Simulation summary

r²SCAN+rVV10 gives Ca4SbBr5 (space group I41/amd) (remark: without LO-TO splitting) a top zone-centre optical mode of 250 1/cm.
In experiments on Al2O3 (corundum, R-3c), the highest zone-centre phonon is 751 cm⁻¹ (ceramic, Raman backscattering). HSE06 hybrid DFT predicts that Al2O3 (space group Cm) (remark: without LO-TO splitting) has a top zone-centre optical mode of 992 1/cm.
r2SCAN meta-GGA predicts that RuNaO3 (space group Pnma) (remark: without LO-TO splitting) has a top zone-centre optical mode of 786 1/cm.
r2SCAN meta-GGA gives HBO2 (space group P1) (remark: without LO-TO splitting) a top zone-centre optical mode of 3355 1/cm.
HSE06+D3 gives Ga4ZnSe5 (space group P-3m1) (remark: without LO-TO splitting) a top zone-centre optical mode of 312 1/cm.
HSE06 hybrid DFT gives TaZrLaSrO4N2 (space group Pc) (remark: without LO-TO splitting) a top zone-centre optical mode of 951 1/cm.
r2SCAN meta-GGA gives LiAl3O6H2 (space group R3m) (remark: without LO-TO splitting) a top zone-centre optical mode of 2111 1/cm.
r²SCAN+rVV10 gives CsGe2I5 (space group C2/m) (remark: without LO-TO splitting) a top zone-centre optical mode of 169 1/cm.